When NaSbTe2 in P3m1, No. 156 is calculated with PET-OMat-S (machine-learned potential), the volume is 41 Å³ per atom.
When a two-dimensional structure of PtSnS4 (+2% equibiaxial in-plane strain) is calculated with PBE, the energy relative to the unstrained cell is 8.454 meV/atom and the mean in-plane stress, positive in tension is 1.823 N/m.
We ran r²SCAN+D3(BJ) on InB5N4P2 in Amm2, No. 38 (under an applied pressure of 4.5 GPa) and found that its density of states within about 0.4 eV of the Fermi level is 0.064 states/eV per atom.
We ran PBEsol on Ga2Y5N7 in R3m, No. 160 and found that its density is 5.046 g/cm³, its mean distance to the nearest neighbour is 2.121 Å, its lattice constant a is 3.561 Å, its lattice constant c is 61.33 Å and its mean distance from the Y site to its 4 nearest neighbours is 2.226 Å.
When Li2Cr3NbO8 in R-3m is calculated with MACE-MPA-0 (machine-learned potential) (remark: not the ground state), the volume is 11 Å³ per atom.
When PdAgCuBi in P3m1 is calculated with PBE, the density of states within about 0.2 eV of the Fermi level is 0.393 states/eV per atom.
When TaW2MoP4 in Cm (+1.6% biaxial strain in the (001) plane) is calculated with PBEsol, the lattice constant a is 14.27 Å, the lattice constant b is 3.272 Å, the lattice constant c is 5.558 Å, the density is 10.76 g/cm³, the mean distance to the nearest neighbour is 2.453 Å and the shortest distance from W to its first shell of neighbours is 2.431 Å.
We ran GFN1-xTB (tight binding) on GeSi5N8 in I-4, No. 82 (under biaxial strain of +0.8% in the (001) plane) (remark: doubtful) and found that its hole mass (harmonic mean over directions) is 2.438 m_e.
We ran PBE on LuGaSn in Imma and found that its density of states within about 0.2 eV of the Fermi level is 0.492 states/eV per atom.
When B4N3P in Imm2, No. 44 is calculated with GFN1-xTB (tight binding), the lowest optical phonon at the zone centre (negative if imaginary) is -319.3 cm⁻¹.
We ran LDA on cubic ZrBaO3 and found that its computed smallest direct gap is 3.304 eV. When it is measured, the smallest direct gap is 4.89 eV (cubic perovskite, UV-visible transmittance).
We ran PBE on a two-dimensional structure of TaSSe (+2% equibiaxial in-plane strain) and found that its mean distance to the nearest neighbour is 2.542 Å, its height between the outermost atoms is 3.193 Å, its shortest distance from Ta to its first shell of neighbours is 2.495 Å and its longest distance from Ta to its first shell of neighbours is 2.636 Å.
When Al2BiLaO6 in R32, No. 155 is calculated with PBE, the computed smallest direct gap is 2.781 eV.
When Ge2Sb2Se5 in Cm is calculated with PET-OMat-S (machine-learned potential), the formation energy is -0.2 eV per atom.
We ran PBEsol on CuLaOTe in P4/nmm, No. 129 and found that its lowest optical phonon at the zone centre (negative if imaginary) is 23.79 cm⁻¹.
We ran PBE on SnCu2Ag in F-43m, No. 216 and found that its lattice constant a is 6.412 Å, its density is 8.909 g/cm³ and its mean distance to the nearest neighbour is 2.777 Å.